First-principles data

GGA-PBE gives cubic lutetium dihydride (under biaxial strain of -1% in the (111) plane) (remark: without LO-TO splitting) a top zone-centre optical mode of 1202 cm-1. Experimentally, unstrained LuH2 (Fm-3m) has a highest zone-centre phonon of 1200 cm⁻¹ (powder, Raman spectroscopy).